Computed values

| Formula | Space group | System | measured | Method | Remark | Result |
|---|---|---|---|---|---|---|
| Mg2Cr2O7 | C2/m | moments aligned ↑↑↓ | - | LDA | - | largest spin moment on one atom 0.892 μB; energy relative to the parallel start -2.123 meV per Cr atom |
| Ru3RhCo6 | P3m1 | - | - | PBEsol | doubtful | magnetic moment 0.63 μB/atom |
| TaCo6Ti5 | Cmmm | - | - | WC | doubtful | magnetic moment 0.41 μB/atom |
| Pb2Sn6Se7S | Cm | +2% biaxial strain parallel to (010) | - | PBEsol0 | - | calculated band gap 1.34 eV |
| Fe4Pd3Ni | I4/mmm | +1.6% biaxial strain in the (001) plane | - | SevenNet-l3i5 (machine-learned potential) | - | volume 13.6 Å³/atom |
| Al3PAs2 | P-3m1 | - | - | PBEsol | - | bulk modulus 95 GPa |
| Ga3NP2 | P3m1 | - | - | r²SCAN | - | lattice constant a 3.649 Å; lattice constant c 8.955 Å; density 4.585 g/cm³; mean distance to the nearest neighbour 2.158 Å |
| MoNi3 | P63/mmc | - | - | PBEsol+SOC | - | density of states within about 0.2 eV of the Fermi level 1.044 states/eV per atom |
| PtCo4Ni3 | Pmm2 | - | - | AM05 | doubtful: it includes the strain energy of another functional's geometry | formation energy 0.00 eV/atom |
| MgMnCu4Zn2 | P4/mmm | -3% biaxial strain in the (100) plane | - | PBEsol | - | volume 12.4 Å³/atom |
| Yb2NiPdSb2 | P-4m2 | - | - | PBEsol | - | lowest optical phonon at the zone centre (negative if imaginary) 65.93 cm⁻¹ |
| MgCd2ZnTe4 | R3m | -2.25% biaxial strain in the (0001) plane, other dimensions held | - | vdW-DF-cx | - | calculated band gap 1.04 eV |
| NiAu7 | I4/mmm | - | - | PBEsol | - | bulk modulus 179 GPa |
| MnAu2Sn | Fm-3m | +1.5% uniaxial deformation along [111], cell otherwise fixed | - | MS2 | - | magnetic moment 1.07 μB/atom |
| Ni3GeSe4 | Pc | - | - | vdW-DF2 | doubtful: it includes the strain energy of another functional's geometry | energy relative to the I-42m order 21.80 meV/atom |
| ReAu3Cu | C2/c | -1% biaxial strain in the (100) plane | - | HSE06 | - | density of states within about 0.2 eV of the Fermi level 0.275 states/eV per atom; spin polarisation near the Fermi level 20.92 %; largest spin moment on one atom 2.314 μB |
| Fe3CoN4 | P-43m | - | - | rSCAN | - | density of states within about 0.2 eV of the Fermi level 0.434 states/eV per atom |
| MgRuGa | Amm2 | - | - | vdW-DF3-opt1 | - | density of states within about 0.2 eV of the Fermi level 0.369 states/eV per atom |
| C10H14O4Pt | P-1 | at 6 GPa | C10H14O4Pt (P-1) at ambient pressure: volume = 9.54 Å³/atom (200 K, diffraction) | rVV10 | - | volume 7.4 Å³/atom |
| ScCu3P2 | P-3m1 | - | - | HSE06 | without LO-TO splitting | highest zone-center phonon 309 cm-1 |
| C4H4As8 | P21/c | - | - | LDA | - | calculated band gap 0.51 eV |
| Na2ZnSnCl6 | R3 | - | - | PBEsol | - | bulk modulus 32 GPa |
| KCoO2 | R-3m | - | - | PET-MAD-S 1.6+D3(BJ) (machine-learned potential) | - | shear modulus (Hill average) 89.21 GPa; Young's modulus (Hill average) 222.3 GPa; elastic constant C11 298.9 GPa; elastic constant C12 76.82 GPa; elastic constant C13 67.23 GPa; elastic constant C33 292.3 GPa |
| HfCuZn | P-62m | - | - | r²SCAN | - | density of states within about 0.2 eV of the Fermi level 0.555 states/eV per atom |